Calculated properties

## BaSO4 (Pnma)
DFT (LDA) results
elastic constant C33: 128 GPa
elastic constant C44: 3.3 GPa
elastic constant C66: 27.3 GPa

## hP12-WB$_2$
r2SCANh results
volume: 9.1 Å³/atom
measured: volume 8.91 Å³/atom (diffraction)

## GdAlO$_3$ perovskite (Pnma)
vdW-DF3-opt2 results
isotropic shear modulus: 115 GPa
isotropic Young's modulus: 289 GPa
isotropic Poisson's ratio: 0.252
elastic constant C11: 289 GPa
elastic constant C12: 120 GPa
elastic constant C13: 120 GPa
measured: shear modulus 120 GPa (perovskite, isotropic aggregate value)

## CsBi4Te6 (C2/m)
BEEF-vdW results
formation energy: -0.38 eV/atom

## orthorhombic CaMgSi (Pnma)
PBE+D3 results
volume: 21.9 Å³/atom
measured: volume 22.93 Å³/atom (296 K, diffraction)

## cubic CoS$_2$ (Pa$\bar{3}$)
HSEsol results
spin moment of Co: 1.03 μB
measured: ordered moment 0.882 μB (pyrite type, single crystal, for Co, 20 K, unpolarised neutron diffraction)

## orthorhombic Al$_2$W$_3$O$_{12}$
r2SCAN+D4 results
formation energy: -2.61 eV/atom

## cubic LuN (Fm$\bar{3}$m)
RPBE results
formation energy: -1.58 eV/atom
measured: formation enthalpy -72.2 kcal/mol (NaCl type)

## rhombohedral YFe$_3$ (R$\bar{3}$m)
B3LYP results
volume: 16.6 Å³/atom

## chalcopyrite CdGeAs$_2$ (I$\bar{4}$2d)
SCAN results
volume: 25.1 Å³/atom

## tetragonal LaCoGe$_3$ (I4mm)
DFT-PBEsol results
spin moment of Co: 0.00 μB

## brannerite-type MgV$_2$O$_6$
r2SCAN+rVV10 results
lattice constant a: 9.247 Å
lattice constant b: 3.454 Å
lattice constant c: 6.672 Å
cell angle β: 113.09 degrees
measured: a = 9.28, b = 3.501, c = 6.731 Å (powder, X-ray diffraction, on the paper's own axes)

## B11 TiAu
DFT-PBEsol results
lattice constant a: 3.307 Å
lattice constant c: 6.007 Å
measured: a = 3.33 Å (TiCu type (B11), room-temperature phase)

## ZrSiS (P4/nmm)
PBEsol, harmonic, on the crystal relaxed again in that results
remark: without LO-TO splitting
highest zone-center phonon frequency: 364 cm-1
measured: highest zone-centre phonon 347 cm⁻¹ (tetragonal PbFCl-type, single crystal, 300 K, Raman spectroscopy)

## rock salt GdN
vdW-DF-cx results
volume: 15.1 Å³/atom
measured: volume 15.62 Å³/atom (diffraction)

## rock salt InTe
r2SCAN0 results
remark: the same as without the splitting, since it is a metal in r²SCAN0
highest phonon at Γ with LO-TO splitting: 80.0 cm⁻¹